Calculated properties

According to rev-vdW-DF2, Ru4Ge3Si (R3) (-0.75% biaxial strain in the (0001) plane) (remark: doubtful: the gap is so narrow that the bands may be crossed or inverted) has a computed Eg^dir of 0.250 eV.
At the r2SCAN+rVV10 level, ordered Ge₀.₉Si₀.₁ (I-4m2, No. 119) shows a direction-averaged hole mass mh (harmonic mean) of 0.080 m₀.
At the Stillinger-Weber (force field) level, HgZn5S6 (P3m1) shows a lowest Γ-point phonon frequency excluding acoustic modes (imaginary reported as negative) of 32.80 cm⁻¹.
According to optB88-vdW, PtS₄Sn (C2/m, No. 12) ((001) in-plane biaxial strain of +3%) (remark: doubtful) has a direction-averaged hole mass mh (harmonic mean) of 0.824 m₀.
At the PBEsol level, InGaAl4N6 (Cm) shows a cell parameter a of 11.74 Å, a cell parameter along the b axis of 3.183 Å, a c-axis lattice parameter of 7.567 Å, a calculated density of 4.575 g/cm³, an average nearest-neighbour interatomic distance of 1.910 Å and a ∠(a, c) of the conventional cell of 104.9 degrees.
At the PBE level, AlNb₆Sb (Pm-3, No. 200) ([111] axis strained uniaxially by +0.5%) shows an average volume per atom of 18 A^3/atom.
At the PBE+D3(BJ) level, MoS₂Se₂W (P3m1, No. 156) (under biaxial strain of -4.5% in the (0001) plane, other dimensions fixed) shows an average nearest-neighbour interatomic distance of 2.419 Å, a minimum distance from Mo to its nearest neighbors of 2.372 Å and a longest center-to-vertex distance in the Mo coordination polyhedron of 2.500 Å.
At the r2SCAN level, BiCl₄Cu (R-3m, No. 166) shows an average volume per atom of 24 A^3/atom.
According to PBEsol, Ag₃Fe₃Sb₂ (P4mm, No. 99) has an average volume per atom of 16 A^3/atom.
At the vdW-DF-cx level, C15 Al₂Ca (Fd-3m, No. 227) (P = 0.5 GPa) shows a mean density of states in a window of roughly ±0.2 eV centred on EF of 0.470 states/eV per atom.
At the MACE-MPA-0 (machine-learned potential) level, SnTe2O6 (Pa-3) shows an E_f of -1.4 eV per atom.
According to r2SCAN+D4, a 2D sheet of BiSbTe₃ (biaxial in-plane strain ε = -1.5%) (remark: doubtful) has an EA of 4.0 eV.
At the rev-vdW-DF2 level, F₃I (Cmc2₁, No. 36) (under +1.5% shear between [001] and [010]) shows an average nearest-neighbour interatomic distance of 2.017 Å, a minimum distance from F to its nearest neighbors of 1.943 Å and a longest center-to-vertex distance in the F coordination polyhedron of 2.262 Å.
At the GW (G0W0@PBE) level, ClRb (Fm-3m, No. 225) (at the lattice parameters of KCl) shows a computed Eg^dir of 8.273 eV. Experimentally, unstrained ClRb (NaCl type, Fm-3m) has a band gap of 8.2 eV.
According to MACE-MPA-0 (machine-learned potential), CaCu₄Lu₂Zr (R-3m, No. 166) (under uniaxial strain of +1.5% in the [0001] direction, other dimensions fixed) has an energy difference ΔE with respect to the unstrained lattice of 1.242 meV per atom and a σ (uniaxial, tension positive) of 1.326 GPa.
At the PET-OMat-S (machine-learned potential) level, Cu₃GaNi₃Ta (Pmmm, No. 47) ([100] axis strained uniaxially by -1.6%) shows an energy difference ΔE with respect to the unstrained lattice of 0.460 meV per atom and a σ (uniaxial, tension positive) of -0.708 GPa.
According to CHGNet 0.3.0 (machine-learned potential), Cu₂GeTe₄Zn (I-42m, No. 121) ((001) in-plane biaxial strain of +1%) has an average volume per atom of 28 A^3/atom.
At the PBEsol level, Ag₆Mo (Fm-3m, No. 225) ([111] axis strained uniaxially by -1%) shows a cell parameter a of 8.043 Å, a calculated density of 9.488 g/cm³, an average nearest-neighbour interatomic distance of 2.831 Å, a minimum distance from Ag to its nearest neighbors of 2.831 Å, a longest center-to-vertex distance in the Ag coordination polyhedron of 2.857 Å and a mean transverse normal strain of 0.373 %.
According to PBE+D3(BJ), LiCH₃Se₃ (Pna2₁, No. 33) has an E_f of 0.0 eV per atom.
At the PBEsol level, La2PbS4 (I-42d) (-2.4% biaxial strain in the (110) plane, other dimensions held) (remark: doubtful) shows an average electron effective mass of 0.48 m₀.
At the PBE level, a 2D sheet of Br₂CoCrS₂ (biaxial in-plane strain ε = -1%) shows an average nearest-neighbour interatomic distance of 2.352 Å, a vertical distance between the top and bottom atoms of 5.612 Å, a minimum distance from S to its nearest neighbors of 2.251 Å and a longest center-to-vertex distance in the S coordination polyhedron of 2.357 Å.
According to rev-vdW-DF2, TaSi2C2Sn (P3m1) has a computed bandgap energy of 0.0 eV.
At the SevenNet-0 (machine-learned potential) level, LaO₃Sc (P3m1, No. 156) shows an E_f of -3.4 eV per atom.
At the PBE level, PdNiGe2 (Pmn21) shows an E_f of -0.3 eV per atom.
According to r2SCAN, tetragonal Cu₂S ([110] axis strained uniaxially by -1%) has an average electron effective mass of 0.28 m₀.
At the PET-MAD-S 1.6 (machine-learned potential) level, delafossite AgN₂Ta ((11-20) in-plane biaxial strain of +1%) shows an energy difference ΔE with respect to the unstrained lattice of 3.360 meV per atom and an average in-plane normal stress (+ tensile, − compressive) of 3.950 GPa.
According to PBE, a 2D sheet of Nb₂Se₆Sn (remark: doubtful) has a mean density of states in a window of roughly ±0.2 eV centred on EF of 0.317 states/eV per atom.
According to r2SCAN, GeS₂ (Pa-3, No. 205) (remark: doubtful: it includes the strain energy of another functional's geometry) has an E_f of 0.0 eV per atom. In experiments on GeS2 (P21/c), the formation enthalpy is -125 kJ/mol, or -0.431 eV per atom (at 298 K, by fluorine bomb calorimetry).
At the MACE-MPA-0 (machine-learned potential) level, ordered Si₀.₅Ge₀.₅ (Pmna, No. 53) (under +1.5% shear between [100] and [010]) shows an energy difference ΔE with respect to the unstrained lattice of 0.479 meV per atom and a shear stress of 0.470 GPa.
According to PBEsol, KBiTi2O6 (Amm2) (remark: doubtful: it includes the strain energy of another functional's geometry) has an E_f of -2.5 eV per atom.
According to PBE, AlCl₃ (Cmcm, No. 63) has an E_f of -1.4 eV per atom. As measured, AlCl3 (C2/m) has a formation enthalpy of -704.3 kJ/mol (298.15 K, evaluated thermochemical table).
According to PBE0, HgZnSe2 (P3m1) (at 1 GPa) has a computed Eg^dir of 1.400 eV.